DFT results

[HSE06 hybrid DFT] AlCrSe₃ (space group Cmc2₁, No. 36), (010) surface, top layer Se, then Se and Al, from the bulk band edges: ionization potential = 6.2 eV
[r2SCAN meta-GGA] YCuOTe (space group P4/nmm), (101) surface, ending in Y over CuO, from the bulk band edges: ionization potential = 3.2 eV
[r2SCAN+U] F₃NaNi (space group Pnma, No. 62), (010) surface, top layer F, then Ni, from the bulk band edges: ionization potential = 7.3 eV
[r2SCAN+rVV10] C₉H₁₀AgNO₂ (space group P2₁, No. 4), (012) surface, top layer H (out of CNH₃), then H, C (out of CH₂), C, 2 H, H (out of CH₄), C, OH, ONH, a half-occupied layer of C, Ag₂C₂ (out of Ag₂C₃H₂), C₂O, CH, CNH₂ (out of CNH₃) and 2 H, from the bulk band edges: ionization potential = 5.2 eV
[r2SCAN+rVV10] S₃Sb₁₆Se₂₁ (space group P1̄, No. 2), (001) surface, top layer 4 Se, then 4 Sb, from the bulk band edges: ionization potential = 5.3 eV
[HSE06 hybrid DFT] Cu₂O₄Y (space group I4₁/a, No. 88), (110) surface, top layer a half-occupied layer of Y, then O, from the bulk band edges: ionization potential = 5.6 eV
[r2SCAN meta-GGA] baddeleyite-type NOTa, (001) surface, top layer N, then O, from the bulk band edges: ionization potential = 7.3 eV
[HSE06 hybrid DFT] Ca₃IrO₆Sr (space group C2, No. 5), (110) surface, top layer O, then 2 Ca, O and Ca, from the bulk band edges: ionization potential = 3.6 eV
[HSE06 hybrid DFT] cubic CaO₃Ti (space group Pm3̄m, No. 221), (210) surface, top layer CaO, then TiO₂, from the bulk band edges: ionization potential = 5.6 eV
[HSE06 hybrid DFT] SrGeO3 (space group P-1), (001) surface, ending in 2 Sr over half a plane of O and O, from the bulk band edges: ionization potential = 5.7 eV
[r2SCAN+rVV10] C12H8Ca2O6 (space group P21/c), (011) surface, ending in HO over H, CH, C (out of CH), C (out of CHO) and H2O, from the bulk band edges: ionization potential = 6.1 eV
[r2SCAN+U] F₆MnSnV (space group P3̄1c, No. 163), (101̄0) surface, top layer Mn (out of MnV), then a half-occupied layer of F, a half-occupied layer of F, V (out of MnV) and Sn₂F₄, from the bulk band edges: ionization potential = 4.5 eV
[r2SCAN meta-GGA] pyrite-type F₂Pd, (100) surface, top layer F, then Pd, from the bulk band edges: ionization potential = 6.5 eV
[r2SCAN+rVV10] SeTeZn₂ (space group I4̄2d, No. 122), (110) surface, top layer Zn, then TeSe, from the bulk band edges: ionization potential = 5.6 eV
[HSE06 hybrid DFT] AsCuIn₂Te₂ (space group I4̄m2, No. 119), (100) surface, top layer AsCuIn2Te2, then AsCuIn2Te2, from the bulk band edges: ionization potential = 5.0 eV
[HSE06 hybrid DFT] Gd₂Ge₂O₇ (space group C2/m, No. 12), (010) surface, top layer Gd, then 2 O, from the bulk band edges: ionization potential = 6.4 eV
[HSE06 hybrid DFT] C₁₂H₁₀O₂PbS₂ (space group P2₁/c, No. 14), (102) surface, top layer H, then 2 H, from the bulk band edges: ionization potential = 5.3 eV
[HSE06 hybrid DFT] C₂N₂S₂Sr (space group C2/c, No. 15), (001) surface, top layer N, then C, from the bulk band edges: ionization potential = 7.5 eV
[HSE06 hybrid DFT] I₂Sn (space group C2/m, No. 12), (100) surface, top layer I, then I and Sn, from the bulk band edges: ionization potential = 6.0 eV [lab value: I2Sn (C2/m): ionisation energy = 5.64 eV (film, UPS)]
[r2SCAN meta-GGA] SrCuSeF (space group P4/nmm), (100) surface, ending in SrCuSeF over SrCuSeF, from the bulk band edges: ionization potential = 3.5 eV
[HSE06 hybrid DFT] 2H-AgFeO2 (space group P63/mmc), (10-11) surface, ending in half a plane of Fe over O, from the bulk band edges: ionization potential = 5.3 eV
[r2SCAN meta-GGA] N₆Sc₅Y (space group C2/m, No. 12), (111) surface, top layer Sc₂N₂, then YScN₂, from the bulk band edges: ionization potential = 3.6 eV
[r2SCAN meta-GGA] Ag₂F₈IrPd (space group P1̄, No. 2), (110) surface, top layer F, then F, F and AgF, from the bulk band edges: ionization potential = 6.8 eV
[HSE06 hybrid DFT] Mg₃NiO₄ (space group Pm3̄m, No. 221), (310) surface, top layer NiO (out of MgNiO₂), then a half-occupied layer of Mg₂O₂ and MgNiO₂, from the bulk band edges: ionization potential = 6.2 eV
[r2SCAN meta-GGA] λ-BNdO₃, (101) surface, top layer 2 O, then Nd, from the bulk band edges (remark: 4f levels left out): ionization potential = 6.0 eV
[r2SCAN meta-GGA] As₃LaSi (space group Pna2₁, No. 33), (110) surface, top layer La, then LaAs, from the bulk band edges: ionization potential = 4.3 eV
[HSE06 hybrid DFT] CaO₄Y₂ (space group Pnma, No. 62), (001) surface, top layer O, then O and Ca, from the bulk band edges: ionization potential = 6.8 eV
[HSE06 hybrid DFT] Ca₂O₉V₂ (space group C2/c, No. 15), (110) surface, top layer 2 O, then CaO₂, from the bulk band edges: ionization potential = 7.7 eV
[HSE06 hybrid DFT] AsCrS₄ (space group C2/m, No. 12), (100) surface, top layer 2 S, then CrAs, from the bulk band edges: ionization potential = 6.6 eV
[r2SCAN meta-GGA] Ca₄OP₂ (space group I4/mmm, No. 139), (101) surface, top layer a half-occupied layer of CaO, then Ca, from the bulk band edges: ionization potential = 2.8 eV
[r2SCAN meta-GGA] Ba₂CaCu₂HgO₆ (Hg1212), (001) surface, top layer Hg, then O, from the bulk band edges: ionization potential = 4.8 eV
[r2SCAN meta-GGA] BrN₃Pr₆S₄ (space group Pnma, No. 62), (101) surface, top layer Pr, then Pr₂NS₂Br, from the bulk band edges (remark: 4f levels left out): ionization potential = 4.8 eV